DFT results

compound, space group, system, theory, result, measured
Ba3Ga3N5, #15, -, PBE0, V/N 17 Å3/atom, "volume = 17.38 Å³/atom (293 K, diffraction)"
ZnIn3AsSe4, #1, "temperature: 300, mass of: Zn, mass: 300.0", "Boltzmann equation in r²SCAN, with Zn's mass set to 300", "κ_l,avg (300 K, BTE, r2SCAN, mass of one element modified) 3.67 W/m·K; maximum directional κ_L at 300 K from the r2SCAN phonon Boltzmann transport equation with one element's mass modified 4.01 W/m·K; smallest principal component of the lattice thermal conductivity tensor at 300 K from the Boltzmann transport equation with r²SCAN and a modified mass for one element 3.23 W/m·K; ratio of maximum to minimum directional lattice thermal conductivity at 300 K from the Boltzmann transport equation with r2SCAN and an altered atomic mass for one element 1.24; mean phonon thermal conductivity of the isotopically pure crystal at 300 K from the Boltzmann transport equation in r2SCAN, with the mass of one element altered 3.78 W/m·K; average phonon linewidth-to-frequency ratio at 300 K from the r2SCAN Boltzmann transport equation with the mass of one element modified 1.11 %", -